K2TiCl6 (Fm-3m): calculated and measured properties

Formation energy
- calculated, SevenNet-l3i5 (machine-learned potential): -1.831 eV/atom
- calculated, DFT (LDA): -2.001 eV/atom
- measured: -1747 kJ/mol, or -2.012 eV/atom (formation enthalpy)
- measured: -1761 kJ/mol, or -2.028 eV/atom (formation enthalpy, powder, 298.15 K, National Bureau of Standards evaluation of thermochemical measurements)

Lattice constant a
- calculated, DFT (LDA): 9.419 Å
- measured: 9.78 Å (cubic)
- measured: 9.792 Å (diffraction)

Density
- calculated, DFT (LDA): 2.692 g/cm³
- measured: 2.4 g/cm³ (298 K)

Volume
- calculated, DFT (LDA): 23.21 Å³/atom
- calculated, SevenNet-l3i5 (machine-learned potential): 27.99 Å³/atom
- measured: 26.08 Å³/atom (diffraction)